First-principles data

| Formula | Symmetry | Case | Theory | Result | measured |
|---|---|---|---|---|---|
| Ag2SiTe3 | Imm2, #44 | +0.75% uniaxial strain along [100] | r2SCAN | a-axis length 4.399 angstrom; lattice constant b 13.08 angstrom; lattice parameter c 6.368 angstrom; mass density 5.681 g/cm3; mean distance to the closest neighbouring atom 2.612 angstrom; shortest center-to-vertex distance in the Te coordination polyhedron 2.497 angstrom | - |
| C6H2B2Cl2O4 | P-1, #2 | at 1 GPa | r2SCAN+D3(BJ) | a-axis length 4.249 angstrom; lattice constant b 6.618 angstrom; lattice parameter c 7.293 angstrom; mass density 2.014 g/cm3; mean distance to the closest neighbouring atom 1.346 angstrom; shortest center-to-vertex distance in the B coordination polyhedron 1.378 angstrom | C6H2B2Cl2O4 (P-1): a = 4.411, b = 6.761, c = 7.515 Å (100 K, diffraction, on the paper's own axes) |
| CaCdNb4O12 | C2/m, #12 | -0.5% uniaxial strain along [010] | HSE06 | a-axis length 11.13 angstrom; lattice constant b 9.060 angstrom; lattice parameter c 5.263 angstrom; mass density 5.077 g/cm3; mean distance to the closest neighbouring atom 2.011 angstrom; shortest center-to-vertex distance in the Nb coordination polyhedron 1.958 angstrom | - |
| ScGaAl2O6 | P-3m1 | +1.5% uniaxial strain along [0001] | r2SCAN | a-axis length 3.129 angstrom; lattice parameter c 11.83 angstrom; mass density 4.379 g/cm3; mean distance to the closest neighbouring atom 1.909 angstrom; shortest center-to-vertex distance in the O coordination polyhedron 1.807 angstrom; longest center-to-vertex distance in the O coordination polyhedron 2.107 angstrom | - |
| Ba2YFe3O8 | P4/mmm | - | r2SCAN | a-axis length 3.911 angstrom; lattice parameter c 11.92 angstrom; mass density 6.001 g/cm3; mean distance to the closest neighbouring atom 2.092 angstrom; shortest center-to-vertex distance in the O coordination polyhedron 1.847 angstrom; longest center-to-vertex distance in the O coordination polyhedron 2.210 angstrom | a = 3.917, c = 11.825 Å (295 K, neutron powder diffraction) |
| SiBr3 | R-3 | - | HSE06+D3 | a-axis length 6.820 angstrom; lattice parameter c 22.13 angstrom; mass density 2.993 g/cm3; mean distance to the closest neighbouring atom 2.198 angstrom | - |
| SrP3 | C2/m, #12 | at 3 GPa | r2SCAN | a-axis length 9.098 angstrom; lattice constant b 7.219 angstrom; lattice parameter c 5.604 angstrom; mass density 3.549 g/cm3; mean distance to the closest neighbouring atom 2.382 angstrom; shortest center-to-vertex distance in the Sr coordination polyhedron 3.000 angstrom | SrP3 (C2/m): a = 9.199 Å (quoted crystal data, on the paper's own axes) |
| Sn4Si3 | R3m | +2% biaxial strain in the (0001) plane | r2SCAN | a-axis length 4.386 angstrom; lattice parameter c 73.60 angstrom; mass density 4.544 g/cm3; mean distance to the closest neighbouring atom 2.610 angstrom; shortest center-to-vertex distance in the Sn coordination polyhedron 2.603 angstrom; longest center-to-vertex distance in the Sn coordination polyhedron 2.836 angstrom | - |
| ordered LaCuAl0.5In0.5Ga2 | Pmm2, #25 | +1.5% biaxial strain in the (100) plane | r2SCAN | a-axis length 4.261 angstrom; lattice constant b 4.380 angstrom; lattice parameter c 10.89 angstrom; mass density 6.749 g/cm3; mean distance to the closest neighbouring atom 2.624 angstrom; shortest center-to-vertex distance in the Ga coordination polyhedron 2.428 angstrom | - |
| TaMoS2Se2 | R3m, #160 | - | rev-vdW-DF2 | a-axis length 3.315 angstrom; lattice parameter c 37.20 angstrom; mass density 7.021 g/cm3; mean distance to the closest neighbouring atom 2.488 angstrom | - |
| C18H10Br2N2O4 | P2_1/c, #14 | at 1 GPa | r2SCAN+D3(BJ) | a-axis length 11.77 angstrom; lattice constant b 4.770 angstrom; lattice parameter c 13.92 angstrom; mass density 2.127 g/cm3; mean distance to the closest neighbouring atom 1.211 angstrom; ΔV/V_0 -5.894 % | - |
| hexagonal VSi2 | - | +2% uniaxial strain along [0001] | r2SCAN | a-axis length 4.519 angstrom; lattice parameter c 6.449 angstrom; mass density 4.678 g/cm3; mean distance to the closest neighbouring atom 2.507 angstrom; shortest center-to-vertex distance in the V coordination polyhedron 2.523 angstrom; longest center-to-vertex distance in the V coordination polyhedron 2.640 angstrom | unstrained VSi2 (C40, P6222): a = 4.572, c = 6.373 Å; unstrained VSi2 (hexagonal, P6222): density 4.7 g/cm³ |
| BaCuTeO6 | P312 | - | r2SCAN | a-axis length 5.140 angstrom; lattice parameter c 5.785 angstrom; mass density 5.325 g/cm3; mean distance to the closest neighbouring atom 2.010 angstrom | - |
| AgCu2O4 | P-1 | P-1 order with 67% unlike pairs | PBEsol | a-axis length 4.098 angstrom; lattice constant b 4.122 angstrom; lattice parameter c 5.234 angstrom; mass density 5.644 g/cm3; mean distance to the closest neighbouring atom 1.871 angstrom | - |
| CuFeS2 | I-4 | - | PBEsol | a-axis length 5.154 angstrom; lattice parameter c 10.19 angstrom; mass density 4.505 g/cm3; mean distance to the closest neighbouring atom 2.207 angstrom; shortest center-to-vertex distance in the S coordination polyhedron 2.190 angstrom; longest center-to-vertex distance in the S coordination polyhedron 2.256 angstrom | CuFeS2 (chalcopyrite, I-42d): density 4.283 g/cm³ |
| Sr2HgAsSb | Cmc2_1, #36 | +0.5% biaxial strain in the (001) plane | HSE06 | a-axis length 4.631 angstrom; lattice constant b 17.08 angstrom; lattice parameter c 7.964 angstrom; mass density 6.038 g/cm3; mean distance to the closest neighbouring atom 2.942 angstrom; shortest center-to-vertex distance in the Hg coordination polyhedron 2.766 angstrom | - |